Simulation summary

Calculations on a two-dimensional structure of Bi2 In1 S6 Sb1 with GLLB-SC yield a computed energy band gap of 1.91 eV. With PBE, we obtain for Ni2In-type MnCoGe (ε<sub>biax</sub> = +1.6% in the (0001) plane) a computed energy band gap of 0.00 eV. With HSE06@PBE, we obtain for α-LiH<sub>2</sub>N (ε<sub>biax</sub> = -3% in the (110) plane) a computed energy band gap of 4.95 eV. With GW (G0W0 from PBE), we obtain for rock-salt PbTe in Fm-3m a computed energy band gap of 1.07 eV. Measurements on PbTe (Fm-3m) find a band gap of 0.32 eV (rock salt, 300 K, earlier experiment). Calculations on rhombohedral ordered Si<sub>0.5</sub>Ge<sub>0.5</sub> in R-3m, No. 166 with LAK yield a computed energy band gap of 1.01 eV. Experimentally, Si0.5Ge0.5 (alloy, amorphous) has an optical gap of 1.43 eV (film, hydrogenated a-Si,Ge:H, about 50 at.% Ge, magnetron sputtered, Tauc plot). With GW (G0W0 from PBE), we obtain for Li3Bi in P63/mmc (-0.8% uniaxial strain along [0001]) a computed energy band gap of 0.85 eV. When unstrained Li3Bi (Fm-3m) is measured, the band gap is 0.7 eV (thermal gap). With PBEsol, we obtain for rhombohedral Bi1 F4 K1 in R-3m, No. 166 a computed energy band gap of 4.61 eV. Calculations on CdZnC4N4S4 in I-4 (+1.2% uniaxial strain along [001]) with HSE06@PBE yield a computed energy band gap of 4.80 eV. Calculations on CaCu5-type YCo<sub>5</sub> (ε<sub>biax</sub> = -1% in the (0001) plane) with vdW-DF-C09 yield a computed energy band gap of 0.00 eV. Calculations on orthorhombic K5 P3 Sr2 in Fmmm, No. 69 with LDA yield a computed energy band gap of 0.57 eV. With HSE06@PBE, we obtain for orthorhombic ordered Sn<sub>0.5</sub>Si<sub>0.5</sub>O<sub>2</sub> in Cmmm, No. 65 (ε<sub>biax</sub> = -4.5% in the (100) plane) a computed energy band gap of 4.79 eV. Calculations on a sheet of SnSb2Te4 (+2.4% biaxial strain in its plane) with PBE yield a computed energy band gap of 0.46 eV. With r2SCAN+rVV10, we obtain for orthorhombic O8 Pb2 Si1 Sn1 in Cmm2, No. 35 a computed energy band gap of 0.19 eV. Calculations on LiGaGe-type LiZnSb (external pressure of 3 GPa) with PBE yield a computed energy band gap of 0.41 eV. Calculations on Hf2N2O in C2/c with r2SCAN yield a computed energy band gap of 2.52 eV. With PBE, we obtain for tetragonal Ge1 Li4 O10 Si1 Ti2 in P-4m2, No. 115 (+3.6% biaxial (001) strain at constant perpendicular cell length) a computed energy band gap of 3.25 eV. With PBE0@PBE, we obtain for rhombohedral ordered Mg<sub>0.5</sub>Zn<sub>0.5</sub>O in R-3m, No. 166 a computed energy band gap of 4.88 eV. In the lab, Mg0.5Zn0.5O (alloy, P63mc) shows a band gap of 4.5 eV (film). Calculations on ZrCr3N4 in Cmmm with HSE03 (remark: not the ground state) yield a computed energy band gap of 0.00 eV. Calculations on rhombohedral As1 F6 Li1 in R-3, No. 148 (lattice fixed to that of LiPF<sub>6</sub>) with PBEsol yield a computed energy band gap of 5.43 eV. Calculations on rhombohedral Al2 Au3 Pd3 in R-3m, No. 166 (lattice fixed to that of Pd<sub>3</sub>Au<sub>3</sub>Sn<sub>2</sub>) with rev-vdW-DF2 yield a computed energy band gap of 0.00 eV. With rev-vdW-DF2, we obtain for Hf4Se7Te in Pm (+3% biaxial strain in the (001) plane) a computed energy band gap of 0.16 eV. With HSE06@PBE, we obtain for ilmenite-type ZnSiO<sub>3</sub> in R-3, No. 148 a computed energy band gap of 5.92 eV. Calculations on monoclinic Sb1 Sc1 Te3 in Cm, No. 8 (external pressure of 1 GPa) with LDA yield a computed energy band gap of 0.24 eV. With PBE+U, we obtain for tetragonal Ca1 Hf2 O6 Sr1 in P4/mmm, No. 123 a computed energy band gap of 3.68 eV.